Simulation summary

According to LDA, Sb3GaSe4Te2 in #8 (remark: doubtful: it includes the strain energy of another functional's geometry) has an E_f of -0.23 eV/atom.
According to PBEsol, TiNbGe2Si2 in #5 has an E_f of -0.55 eV/atom.
At the PBEsol level, wurtzite gallium(III) nitride shows an E_f of -0.59 eV/atom. In experiments on GaN (P63mc), the formation enthalpy is -160 kJ/mol, or -0.85 eV/atom.
At the rev-vdW-DF2 level, cobalt copper silicide (Co4Cu5Si3) in #215 (remark: doubtful: it includes the strain energy of another functional's geometry) shows an E_f of 0.16 eV/atom.
According to PBEsol, ordered Sc0.5In0.5N in #10 has an E_f of -0.95 eV/atom.
At the PBEsol level, Cd3ZnSe4 in P3m1 shows an E_f of -0.56 eV/atom.
At the PBE+D3(BJ) level, Nb2W2S5TeSe2 in #6 shows an E_f of -0.85 eV/atom.
According to PBE, lithium yttrium aluminum silicide (LiYAlSi2) in #44 has an E_f of -0.36 eV/atom.
According to SevenNet-l3i5 (machine-learned potential), cadmium magnesium zinc telluride (Cd3Mg2ZnTe6) in #157 has an E_f of -0.60 eV/atom.
At the MACE-MPA-0 (machine-learned potential) level, beta-Mn-type Mo3Al2C shows an E_f of -0.19 eV/atom.
At the BLYP level, LiNiOS in #156 shows an E_f of -0.93 eV/atom.
According to BLYP, CsRbK2Nb4O12 in #139 (remark: doubtful: it includes the strain energy of another functional's geometry) has an E_f of -2.58 eV/atom.
At the r2SCAN level, ordered Si0.5Ge0.5 in #166 (remark: doubtful: it includes the strain energy of another functional's geometry) shows an E_f of 0.02 eV/atom.
According to PBEsol, Ge4HfSn2SiO16 in #1 has an E_f of -1.91 eV/atom.
At the PBE level, Ni3AgZn4 intermetallic in #65 (remark: doubtful: it includes the strain energy of another functional's geometry) shows an E_f of -0.16 eV/atom.
According to SevenNet-l3i5 (machine-learned potential), yttrium scandium gallium nitride (YScGa4N6) in #8 has an E_f of -0.84 eV/atom.
According to LAK, AlGa4AsSb4 in Cm has an E_f of -0.30 eV/atom.
According to PET-OMAD-S (machine-learned potential), V5B2Pb in #140 has an E_f of -0.27 eV/atom.
According to r2SCAN, WMo in Cmmm (remark: doubtful: it includes the strain energy of another functional's geometry) has an E_f of 0.01 eV/atom.
According to PBE, Nd2SbO2 in #139 has an E_f of -2.58 eV/atom.
At the revPBE+D3(BJ) level, BiSbTe3 in #160 (remark: doubtful: it includes the strain energy of another functional's geometry) shows an E_f of -0.17 eV/atom.
According to PBEsol, C2Si in #156 has an E_f of 0.26 eV/atom.
At the AM05 level, Mg3ZnSSeTe2 in #6 shows an E_f of -0.85 eV/atom.
According to PBEsol, SnS (tin(II) sulfide) in #62 has an E_f of -0.50 eV/atom. As measured, it has a formation enthalpy of -100 kJ/mol (298 K).
According to r2SCAN, Bi2O2Se (bismuth oxyselenide) in #139 has an E_f of -1.07 eV/atom. In experiments on Bi2O2Se (I4/mmm), the formation enthalpy is -437.7 kJ/mol, or -0.9072 eV/atom (298 K, temperature dependence of measured decomposition pressure).
According to MACE-MPA-0 (machine-learned potential), Al2NP in #26 has an E_f of -0.92 eV/atom.
At the PET-OMAD-S (machine-learned potential) level, GaAl2 intermetallic in #12 shows an E_f of 0.02 eV/atom.
According to PET-MAD-S 1.6 (machine-learned potential), ZrGe2Si3N8 in #6 has an E_f of -0.88 eV/atom.
At the r2SCAN level, AgAlSeS in #24 (remark: doubtful: it includes the strain energy of another functional's geometry) shows an E_f of -0.82 eV/atom.
At the PET-MAD-S 1.6 (machine-learned potential) level, ordered Hg0.5Zn0.5Te in #156 shows an E_f of -0.38 eV/atom.
At the PET-OMAD-S (machine-learned potential) level, silver barium nitride (AgBa3N) in #194 shows an E_f of -0.30 eV/atom.
According to PET-OMat-S+D3(BJ) (machine-learned potential), Cu2WS2Se2 in #3 has an E_f of -0.34 eV/atom.